Within GGA-PBE, Ni4Pd (Immm) is found to have a theoretical density of 9.541 g/cm³, a mean nearest-neighbour distance of 2.473 Å, a unit-cell edge length a of 2.596 Å, a lattice constant b of 3.530 Å, a lattice parameter c of 12.96 Å and a mean bond length between the Ni site and its 12 nearest neighbours of 2.551 Å.
Within GGA-PBE, orthorhombic Mg3CO (Cmme) (at 8 gigapascals) is found to have an atomic volume of 12.9 Å^3/atom.
Within GGA-PBEsol, orthorhombic NbTi3Si4 (Pmmm) (under biaxial strain of +1.5% in the (001) plane) is found to have a unit-cell edge length a of 3.602 Å, a lattice constant b of 4.377 Å, a lattice parameter c of 7.455 Å, a theoretical density of 4.929 g/cm³, a mean nearest-neighbour distance of 2.583 Å and a min. Nb–1NN distance of 2.619 Å.
Within GLLB-SC, tetragonal PbSrTi2O6 (P4mm) is found to have a calculated smallest direct gap of 4.044 eV.
cubic Nb2Cd3P4 (P-43m) was studied in MACE-MPA-0 (machine-learned potential), where its atomic volume equals 22.7 Å^3/atom.
Within r²SCAN, TlGa3AlN5 (R3m) is found to have an atomic volume of 12.3 Å^3/atom.
orthorhombic TiSi3O8 (Fmm2) (lattice fixed to that of GeSi3O8) was studied in GGA-PBEsol (remark: doubtful), where its hole effective mass (harmonic mean over directions) equals 1.567 m₀.
Within GLLB-SC, tetragonal InGaAl2N4 (I-4) (at 10 gigapascals) is found to have a calculated energy gap of 3.94 eV.
Within GGA-PBE, orthorhombic barium titanate is found to have a unit-cell edge length a of 3.982 Å, a lattice constant b of 5.808 Å, a lattice parameter c of 5.860 Å, a theoretical density of 5.715 g/cm³, a mean nearest-neighbour distance of 2.069 Å and a min. Ba–1NN distance of 2.792 Å. When BaTiO3 (Amm2) is measured, a = 3.99, b = 5.669, c = 5.682 Å (diffraction, on the paper's own axes). When BaTiO3 (P4mm) is measured, the density is 6.017 g/cm³ (theoretical (fully dense) density).
Within r²SCAN, monoclinic Ti2SiGe (C2/m) is found to have a lowest zone-centre optic mode frequency (negative when imaginary) of -26.23 1/cm.
Within GGA-PBE, B20 MnSi (P213) (+0.8% uniaxial strain along [111]) is found to have an electronic density of states near the Fermi level (within about 0.2 eV) of 0.652 states/eV per atom, a spin polarisation in the vicinity of the Fermi level of -37.60 % and a maximum spin magnetic moment on a single atom of 0.935 μB. In the lab, unstrained MnSi (cubic B20, P213) shows an ordered moment of 0.4 μB (for Mn, helimagnetic ordered state).
LiNbO3-type zinc metagermanate (R3c) (under biaxial strain of -1% in the (0001) plane) was studied in GGA-PBEsol, where its hole effective mass (harmonic mean over directions) equals 2.187 m₀, its strain energy per atom equals 3.084 meV per atom and its ⟨σ∥⟩ (tension positive) equals -4.863 GPa.
brownmillerite barium indate was studied in LAK, where its electron band mass equals 0.31 m₀.
Within PBE0, hexagonal Ge3Si (P6_3mc) is found to have a calculated energy gap of 1.59 eV.
Within TPSS, fluorite-type lanthanum dihydride (Fm-3m) is found to have an atomic volume of 14.9 Å^3/atom. In the lab, it shows a volume of 15.17 Å³/atom (diffraction).
Within PET-OMat-S (machine-learned potential), orthorhombic RuCoPtSi6 (Imm2) (remark: doubtful: it relaxed to a cell whose proportions differ from the given one's by over 8%; without LO-TO splitting) is found to have a top zone-centre optical mode of 429 1/cm.